DFT results

Compound; Symmetry; Case; Theory; Remark; Result; measured
FeRuSc2O6; #146; -; DFT-HSE06; doubtful; total magnetic moment per atom 0.40 μ_B/atom; -
HfPbO2S; #123; at 12 GPa; optB86b-vdW; -; m_e* 0.16 m0; -
TeMoO6; #191; -; DFT-PBEsol; -; atomic volume 14.7 Å³/atom; -
Mo3WTa2C6; #8; +1.5% uniaxial strain along [001]; DFT-PBE; -; atomic volume 10.8 Å³/atom; -
GeSSe; -; sheet, +2% biaxial strain in its plane; HSE06+D3(BJ); -; calculated bandgap 0.88 eV; -
cubic PbTiO3; Pm-3m; at 5 GPa; rev-vdW-DF2; -; atomic volume 12.0 Å³/atom; PbTiO3 (P4mm) at ambient pressure: volume 12.62 Å³/atom (298 K, diffraction)
Ti2V2S7Se; #156; -; PBE+D3(BJ); -; "density of states N(E) averaged over approximately E_F ± 0.4 eV 0.442 states/eV per atom; spin polarization around the Fermi energy 12.99 %; largest on-site spin moment 0.655 Bohr magnetons"; -
scandium oxide; #167; at 4 GPa; r²SCANh; -; calculated minimum vertical band gap 5.894 eV; Sc2O3 (Ia-3) at ambient pressure: band gap 6.3 eV
CdZnS2; P3m1; P3m1 order with 38% unlike pairs; HSE06@PBE; -; calculated bandgap 2.39 eV; -
vanadium nitride; #186; at 9 GPa; BLYP; -; "DOS at E_F 0.507 states/eV per atom; average Fermi velocity 2.325 10⁵ m/s; enthalpy referenced to the rock salt (B1) polymorph 166.4 meV per atom"; -
molybdenum diselenide; -; nanosheet; PBE0@PBE; -; CBM depth below vacuum 3.05 eV; -
Ni2LaGe2; #139; -; DFT-PBEsol; -; "lattice constant a 4.154 angstrom; c-axis length 9.782 angstrom; density ρ 7.902 g/cc; average nearest-neighbor distance 2.533 angstrom"; a = 4.186, c = 9.904 Å (ThCr2Si2-type body-centred tetragonal, 300 K, powder XRD)
ReMoS4; #8; -0.5% biaxial strain in the (100) plane; optB88-vdW; -; density of states N(E) averaged over approximately E_F ± 0.2 eV 0.430 states/eV per atom; -
CoMo2; #225; -; DFT-PBE; not the ground state; "density of states N(E) averaged over approximately E_F ± 0.2 eV 1.390 states/eV per atom; average Fermi velocity 3.157 10⁵ m/s; spin polarization around the Fermi energy 5.05 %"; -
Fe2CoNi; P-6m2; -; DFT-r2SCAN; -; "density of states N(E) averaged over approximately E_F ± 0.2 eV 0.949 states/eV per atom; average Fermi velocity 2.663 10⁵ m/s; spin polarization around the Fermi energy -73.43 %; largest on-site spin moment 2.655 Bohr magnetons"; -
PtRhO4; #65; -; SevenNet-0 (machine-learned potential); -; minimum optical phonon frequency ω_min at the Γ point (imaginary modes negative) 90.86 1/cm; -
cesium iodide; #225; +1.5% biaxial strain in the (001) plane; DFT-PBEsol; without LO-TO splitting; highest Γ-point phonon frequency 65 1/cm; unstrained CsI (Pm-3m): highest zone-centre phonon 63.7 cm⁻¹ (give or take 1.7)
CrNbS2Se2; P2/m; -; DFT (LDA); -; "density of states N(E) averaged over approximately E_F ± 0.2 eV 0.496 states/eV per atom; spin polarization around the Fermi energy 14.93 %; largest on-site spin moment 2.079 Bohr magnetons"; -
titanium aluminide; #129; -1% uniaxial strain along [100]; rSCAN; -; atomic volume 16.2 Å³/atom; -
aluminum tantalate; #65; -; DFT-PBE; -; calculated minimum vertical band gap 1.859 eV; -
Mo2S3Se; #11; +1.2% biaxial strain in the (001) plane; r²SCAN+D3(BJ); -; atomic volume 18.9 Å³/atom; -
cubic SrTiO3; Pm-3m; -3% uniaxial strain along [001], other dimensions held; DFT-PBEsol; -; "average nearest-neighbor distance 2.078 angstrom; distance from strontium to the closest atom in its first coordination shell 2.714 angstrom; maximum first-shell bond length around strontium 2.755 angstrom"; -
aluminum sulfide; #9; -; DFT-HSE06; -; calculated bandgap 4.00 eV; Al2S3 (wurtzite): band gap 4.1 eV (298 K)
AlSc5N6; #12; -; DFT-HSE06; -; calculated bandgap 1.12 eV; -